crystal & symmetry & system & theory & remark & result & experiment \\
\hline
InI(100) slab & Cmcm & 7.1 Å thick & r²SCAN & - & calculated band gap E$_{g}$ 2.0 eV & - \\
Cu3Au-type PtNi$_{3}$(111) slab & - & 8.4 Å thick & GGA-PBE & - & average nearest-neighbor distance 2.542 Å; slab thickness d between the centres of the outermost atoms 6.348 Å; closest atom–atom distance 2.524 Å & - \\
SnO & Pmn2$_{1}$ & sheet, 1-layer-thick film & GLLB-SC & doubtful & effective mass of electrons 0.66 m_e & - \\
Fe$_{3}$Co$_{3}$PdPt$_{2}$Ni$_{3}$ & Pm & - & r²SCAN & - & calculated band gap E$_{g}$ 0.0 eV & - \\
AuCuAl$_{4}$ & Cmme & - & EAM (force field) & - & atomic volume 17 A^3/atom & - \\
LiCu3Al4O8 & C2 & Pb substituting for Al (site 1 of 3), 1 in 8 & PBE+D3 & doubtful: it includes the strain energy of another functional's geometry & substitution energy 5.4 eV & - \\
MgAu$_{2}$SiO$_{4}$ & P$\bar{3}$m1 & neutral vacant Mg site (Va$_{\mathrm{Mg}}$), 32-atom supercell & GGA-PBE & doubtful: the average over energy may be far from the value at the Fermi level itself, and can even change the other way & near-Fermi-level density of states (DOS, window half-width ≈ 0.4 eV) 0.655 states/eV per atom & - \\
TaSi$_{4}$C$_{5}$ & R3m & neutral Si-on-C antisite defect (Si$_{\mathrm{C}}$) (site 5 of 5), 40-atom supercell & GGA-PBEsol & - & near-Fermi-level density of states (DOS, window half-width ≈ 0.4 eV) 0.250 states/eV per atom & - \\
YAgTe$_{2}$(100) slab & P$\bar{4}$2$_{1}$m & 3.5 Å thick & HSE06@PBE & - & calculated smallest direct gap 1.957 eV & - \\
Mg2TiSiO6 & R3 & neutral Mg vacancy (site 2 of 2), 40-atom cell & RPBE & - & total magnetic moment per cell 2 μB; largest local magnetic moment (spin contribution) 0.229 μB & - \\
CdGeSn$_{4}$S$_{3}$Se$_{3}$ & P2/m & - & PET-OMat-S (machine-learned potential) & doubtful: the cell and its end members may not have kept one structure & alloy formation enthalpy from the P2/m parent compounds Cd$_{2}$Sn$_{4}$S$_{3}$Se$_{3}$ and Ge$_{2}$Sn$_{4}$S$_{3}$Se$_{3}$ 2.444 meV per atom & - \\
HgZnSeTe(11$\bar{2}$0) slab & R3m & 6.5 Å thick & r²SCAN & - & average nearest-neighbor distance 2.512 Å; slab thickness d between the centres of the outermost atoms 4.703 Å; closest atom–atom distance 2.382 Å & - \\
MgZn$_{2}$O$_{3}$ & Cmc2$_{1}$ & - & GGA-PBE & - & unit-cell parameter a 3.296 Å; cell parameter along the b axis 17.03 Å; lattice constant c 5.250 Å; mass density 4.578 g/cm3; average nearest-neighbor distance 1.992 Å; closest atom–atom distance 1.981 Å & - \\
VSi2 & - & (0001) film, about 8 Å thick, with W for the outermost V & revPBE & - & work function φ 4.3 eV & - \\
PtCu$_{3}$ & P2/m & - & rev-vdW-DF2 & - & calculated band gap E$_{g}$ 0.0 eV & PtCu3 (disordered fcc (A1), Fm-3m): band gap 0 eV (metallic, no gap) \\
ordered Cd$_{0.5}$Zn$_{0.5}$O(010) slab & Pmc2$_{1}$ & 18.2 Å thick & HSE06@PBE & - & calculated band gap E$_{g}$ 1.5 eV & - \\
Janus PtSSe & P3m1 & sheet, 1-layer-thick film & GGA-PBEsol & doubtful & electron affinity (EA) 4.8 eV & - \\
Sc$_{2}$GaN$_{3}$(10$\bar{1}$0) slab & P$\bar{3}$m1 & 10.8 Å thick & GGA-PBEsol & - & average nearest-neighbor distance 2.047 Å; slab thickness d between the centres of the outermost atoms 9.715 Å; closest atom–atom distance 1.897 Å & - \\
ordered GaP$_{0.4}$As$_{0.6}$(100) slab & Imm2 & 5.9 Å thick & HSE06@PBE & - & calculated smallest direct gap 1.078 eV & bulk GaP0.4As0.6 (alloy, F-43m): band gap 1.91 eV (300 K) \\
CoPtNi(100) slab & P4/nmm & 6.6 Å thick & GGA-PBEsol & doubtful & near-Fermi-level density of states (DOS, window half-width ≈ 0.2 eV) 1.371 states/eV per atom; electron spin polarization in an energy window around E$_{F}$ -66.30 %; largest local magnetic moment (spin contribution) 1.938 μB & - \\
ordered W$_{0.6}$Mo$_{0.4}$ & Fmmm & - & GGA-PBE & - & formation enthalpy 0.0 eV per atom & - \\
Lu$_{2}$O$_{3}$(0001) slab & P$\bar{3}$m1 & 16.9 Å thick & r²SCAN & - & electron affinity (EA) 2.2 eV & Lu2O3 (Ia-3): electron affinity 2 eV \\
ordered Ge$_{0.9}$Si$_{0.1}$ & Cm & neutral vacant Ge site (Va$_{\mathrm{Ge}}$) (site 6 of 9), 30-atom supercell & revPBE & - & calculated largest energy gap near the Fermi level 0.270 eV; calculated electronic gap between occupied and empty levels 0.000 eV & - \\
YIn3N4 & Pm-3m & C substituting for N (next to 6 In), 12.5% C & r²SCAN & - & near-Fermi-level density of states (DOS, window half-width ≈ 0.4 eV) 0.256 states/eV per atom & - \\